Simulation summary

Compound	Symmetry	Case	Method	Remark	Result	experimental value
Ga2Ge2O7	C2/m, no. 12	-	SevenNet-l3i5 (machine-learned potential)	-	ΔE_f -1.67 eV atom⁻¹	-
CuAu-ordered CuInS2	P-4m2, no. 115	-	PET-OMat-S (machine-learned potential)	without LO-TO splitting	highest phonon wavenumber at q = 0 (without LO–TO splitting) 289 1/cm	CuInS2 (I-42d): highest zone-centre phonon = 328 cm⁻¹ (infrared spectroscopy)
rock-salt BaO	Fm-3m, no. 225	+1% biaxial strain in the (001) plane	PET-OMat-S (machine-learned potential)	without LO-TO splitting	highest phonon wavenumber at q = 0 (without LO–TO splitting) 116 1/cm	unstrained BaO (Fm-3m): highest zone-centre phonon = 146 cm⁻¹ (infrared TO mode)
β-Lu2Si2O7	-	-	HSE06	-	theoretical electronic band gap 6.54 eV	optical gap = 7.15 eV (10 K, exciton peak in synchrotron VUV luminescence excitation)
MoCuAl2	P4/mmm	-	HSE06	doubtful: it includes the strain energy of another functional's geometry	ΔE_f -0.26 eV atom⁻¹	-
Hf2VC2	R-3m, no. 166	-	PET-OMat-S (machine-learned potential)	-	lowest zone-centre optic mode frequency (negative when imaginary) 88.05 1/cm	-
HfVPt2	Imma, no. 74	-	PBEsol	-	average volume per atom 16.1 Å3/atom	-
BeGaAlTe4	I-4, no. 82	-	HISS+SOC	-	theoretical electronic band gap 1.69 eV	-
LaYSc2Sb2	Imma, no. 74	-	HSE06	-	v_L (polycrystal) 4.738 km/s; S-wave velocity of the polycrystalline material 2.751 km/s; Θ_D (elastic) 302.9 K	-
C40 TaSi2	P6_222, no. 180	at 10 GPa	MS-PBEl	-	average volume per atom 13.7 Å3/atom	TaSi2 (P6422) at ambient pressure: volume = 14.47 Å³/atom (diffraction)
Rh2Cd3AuZn6	I4mm, no. 107	-	HSE06	-	electronic DOS in a window of about ±0.4 eV centered on the Fermi energy 0.251 states/eV per atom	-
CsTiO6I	P312, no. 149	-	TASK	-	theoretical minimum direct energy gap 2.982 eV	-
Na2ScSbSe4	P2/m, no. 10	-	MACE-MPA-0 (machine-learned potential)	-	isotropic shear modulus μ (Hill approximation) 22.37 GPa; polycrystalline Young's modulus (Hill) 56.20 GPa; ν_H 0.256; v_L (polycrystal) 3.943 km/s; S-wave velocity of the polycrystalline material 2.258 km/s; Θ_D (elastic) 255.4 K	-
Mn2CoGa	F-43m, no. 216	+3.6% biaxial strain in the (001) plane, other dimensions held	mBEEF	-	theoretical electronic band gap 0.00 eV	unstrained Mn2CoGa (F-43m): band gap = 0 eV (metallic, no gap)
LuRhF6	R-3, no. 148	-	r2SCAN	-	average electronic part of the relative permittivity 2.642; zero-frequency electronic refractive index (directional average) 1.625	-
AgRu7	P4/mmm, no. 123	-	HSE12	-	elastic stiffness constant C33 395.1 GPa; elastic stiffness constant C44 154.1 GPa; ν_H 0.260; v_L (polycrystal) 6.296 km/s; S-wave velocity of the polycrystalline material 3.588 km/s; Θ_D (elastic) 495.9 K	-
SrCuGe	P6_3/mmc, no. 194	-0.8% biaxial strain in the (11-20) plane	PET-MAD-S 1.6 (machine-learned potential)	-	average volume per atom 23.0 Å3/atom	-
CaAsH	P21/m	-	PBEsol	-	average volume per atom 18.3 Å3/atom	-
ordered HgS0.5Te0.5	R3m, no. 160	-	PET-OMAD-S (machine-learned potential)	-	average volume per atom 29.9 Å3/atom	-
ScInSe2O6F2	Pm	-	optB88-vdW	doubtful	hole conductivity effective mass (directional harmonic mean) 1.905 m₀	-
Nb2Ti3Mn	R-3m, no. 166	-	PBEsol	-	elastic stiffness constant C33 263.7 GPa; elastic stiffness constant C44 54.29 GPa; ν_H 0.330; v_L (polycrystal) 6.001 km/s; S-wave velocity of the polycrystalline material 3.020 km/s; Θ_D (elastic) 402.8 K	-
Ca2SbI	R-3m, no. 166	-	LDA	-	effective mass of electrons 0.35 m₀	-
CdSbP	C2	-	HSE06	-	average volume per atom 26.9 Å3/atom	-
Ti2AlCu	P4/mmm, no. 123	-	N12	-	electronic DOS in a window of about ±0.2 eV centered on the Fermi energy 1.216 states/eV per atom; average Fermi velocity 2.844 10⁵ m/s	-